Task: estimate the SCAN result for NbRh3 [Pm-3m].
Answer: cell parameter a 3.853 Å
Experimentally, NbRh3 (Pm-3m) has a = 3.857 Å (diffraction).

Task: estimate the r2SCAN meta-GGA result for B2 cesium auride.
Answer: enthalpy of formation -0.37 eV atom⁻¹

Task: estimate the B3LYP result for rock-salt LiCl [Fm-3m].
Answer: elastic stiffness constant C33 46.7 GPa, elastic stiffness constant C44 26.1 GPa and elastic stiffness constant C66 26.1 GPa
Experiment gives it a C44 of 24.89 GPa (NaCl type, single crystal, 299 K).

Task: estimate the LAK result for hexagonal sodium antimonide [P6₃/mmc].
Answer: calculated band-gap energy 1.23 eV
In experiments on it, the band gap is 1.1 eV (hexagonal, n-type photocathode).